First-principles data

scheelite-type calcium tungstate, +2% biaxial strain in the (100) plane by r2SCAN => computed band gap 4.44 eV
cubic Hf2CrMn in Fm-3m, -3% uniaxial strain along [111], other dimensions held by HSE06 => computed band gap 0.00 eV
monoclinic Y6CSb2S3 in C2/m by vdW-DF-C09 => computed band gap 0.00 eV
rhombohedral HfOI2 in R3m by HSE06+D3 => computed band gap 1.91 eV
alpha-titanium in P6_3/mmc, +2.25% shear strain between [0001] and [11-20] by HSE06 => computed band gap 0.00 eV; vs experimental value: unstrained Ti (P63/mmc): band gap 0 eV (a metal, no gap)
hexagonal SrAuNi4 in P-6m2 by PBEsol+DMFT => computed band gap 0.00 eV
hexagonal boron nitride in P-6m2, +2% uniaxial strain along [1-100] by HSE06 => computed band gap 5.56 eV; vs experimental value: unstrained BN (P-6m2): optical gap 6.04 eV (deep-UV cryogenic micro-photoluminescence of the exciton)
triclinic HfTiMo2O10 in P-1, on the lattice of HfZrMo2O10 by HSE06 => computed band gap 3.69 eV
TiRu2Al5 in P2/m, on the lattice of TiNi2Al5 by HSE06 => computed band gap 0.00 eV
rhombohedral TaB3 in R-3m by LDA (VWN) => computed band gap 0.00 eV
InGaBi2 in Pmm2 by HSE06 => computed band gap 0.00 eV
KCN in Pmmn by HSE06 => computed band gap 6.98 eV
tetragonal cesium hexafluoroaluminate in I4/m by PBEsol => computed band gap 6.44 eV
cubic TiMnCoSn in F-43m by r2SCAN => computed band gap 0.17 eV
trigonal Hf2SnSe6 in P-31m by HSE12 => computed band gap 0.82 eV
monoclinic ordered Hf0.25Zr0.75Se3 in Cm, +1.5% uniaxial strain along [010] by HSE06+D3 => computed band gap 1.28 eV